Mn₂As (P4/nmm, No. 129), ε_[100] = +2%, uniaxial / r²SCAN / calculated band gap 0.00 eV
Pb₂As₂STe₄ (R3m, No. 160) / rVV10 / lowest optical phonon at the zone centre (negative if imaginary) 18.93 cm⁻¹
Cd2Br3Cl3 (C2), at 0.5 GPa / DSH / calculated smallest direct gap 5.228 eV
TiPd₅Si₄ (P4/mmm, No. 123) / r²SCAN / density 8.028 g/cm³ / mean distance to the nearest neighbour 2.585 Å / lattice constant a 3.019 Å / lattice constant c 15.71 Å / mean distance from the Pd site to its first shell of neighbours 2.811 Å
In₅P₂As₂Sb (I-4m2, No. 119) / GFN1-xTB (tight binding) / volume 28.6 Å³/atom
SrRuTeO6 (P312), -2.4% uniaxial strain along [0001], other dimensions held / HSEsol / magnetic moment 0.22 μB/atom
GeSi5N8 (F-43m), -1.6% uniaxial strain along [111] / RS-DDH / calculated band gap 4.97 eV
KRb₂BiF₆ (R3, No. 146) / SevenNet-l3i5 (machine-learned potential) / formation energy -2.72 eV/atom
NbPtGe (P63mc), on the lattice of ZrPtGe / r²SCAN / mean distance to the nearest neighbour 2.650 Å / mean distance from the Nb site to its 14 nearest neighbours 3.066 Å
half-Heusler TiPtGe (F-43m, No. 216), ε_[001] = +1%, uniaxial / WC / calculated band gap 0.85 eV
Ti₂C (Pbcn, No. 60) / rMS-RPBEl (remark: doubtful: it includes the strain energy of another functional's geometry) / energy relative to the Fd-3m structure 48.13 meV/atom
FeGa₂Te₄ (P-42m, No. 111), ε_[001] = -3.6%, uniaxial / TM (remark: not the ground state) / density of states within about 0.2 eV of the Fermi level 0.121 states/eV per atom / spin polarisation near the Fermi level 2.74 % / largest spin moment on one atom 3.189 μB
HfCu (P4/nmm, No. 129) / SOGGA / density of states within about 0.2 eV of the Fermi level 0.524 states/eV per atom / mean Fermi velocity 4.937 10⁵ m/s / shear modulus (Hill average) 63.70 GPa / Young's modulus (Hill average) 166.2 GPa / elastic constant C11 202.1 GPa / elastic constant C12 99.20 GPa
CdSe (P42/mnm) / GGA-PBEsol / bulk modulus 48 GPa [measured: CdSe (P63mc): bulk modulus = 53 GPa]
Ir₄NiPd₃Si₄ (I-42m, No. 121) / AM05 / density of states within about 0.4 eV of the Fermi level 0.669 states/eV per atom
Rb₂BiSbO₄ (C2, No. 5) / MS0 / calculated band gap 2.27 eV
SiSe₂ (Ibam, No. 72), P = 8 GPa / LDA (remark: without LO-TO splitting) / highest zone-center phonon 511 cm-1 [measured: SiSe2 (bulk chain structure of edge-sharing tetrahedra, Ibam) at ambient pressure: highest zone-centre phonon = 515 cm⁻¹ (Raman)]
Ca4PCl5 (C2/m) / PET-OMat-S (machine-learned potential) / formation energy -2.27 eV/atom
TiPd (Pmma, No. 51), using the TiAg cell parameters / rMS-RPBEl / density of states within about 0.2 eV of the Fermi level 1.202 states/eV per atom / mean Fermi velocity 2.660 10⁵ m/s
Ti₃Ru₄Cu (R-3m, No. 166), using the Ti₃Ru₄Al cell parameters / r²SCAN / resistivity at 300 K 28.1 μΩ cm
Sn4AsI5 (C2/m) / r²SCAN / electron effective mass 0.17 m_e
TiTaNi₂Al₄ (Pmm2, No. 25), ε_[001] = -1%, uniaxial / LDA / calculated band gap 0.00 eV
Ba₂MgS₂Cl₂ (I4/mmm, No. 139) / GGA-PBEsol / electron effective mass 0.86 m_e
Mg₇S₂Se₂Te₃ (C2/m, No. 12) / Hartree-Fock / calculated smallest direct gap 6.841 eV
LuSc₂S₃ (P-3m1, No. 164) / PET-OMat-S (machine-learned potential) / lowest optical phonon at the zone centre (negative if imaginary) 105.6 cm⁻¹
Ca₄AsSbO (I4mm, No. 107) / PET-OMat-S+D3(BJ) (machine-learned potential) (remark: without LO-TO splitting) / highest zone-center phonon 397 cm-1
SnZn₄Se₅ (Imm2, No. 44), +0.5% equibiaxial strain in (001) / r²SCAN / energy relative to the unstrained cell 0.208 meV/atom / mean in-plane stress, positive in tension 0.262 GPa
BaPt₂As (I-42d, No. 122), ε_[110] = -1%, uniaxial / HSE06 / energy relative to the unstrained cell 0.241 meV/atom / uniaxial stress, positive in tension -0.292 GPa
ZnGeO₃ (Amm2, No. 38), ε_[010] = +3%, uniaxial / GGA-PBEsol / calculated band gap 1.39 eV
CaCuO2 (P4/mmm), -1.6% biaxial strain in the (110) plane / GGA-PBEsol / resistivity at 300 K 5.8 μΩ cm
YCoAl5 (P4/mmm), +3% uniaxial strain along [100], other dimensions held / HSE06 / calculated band gap 0.00 eV
RbSiH₂ (C2, No. 5) / r²SCAN / calculated band gap 2.48 eV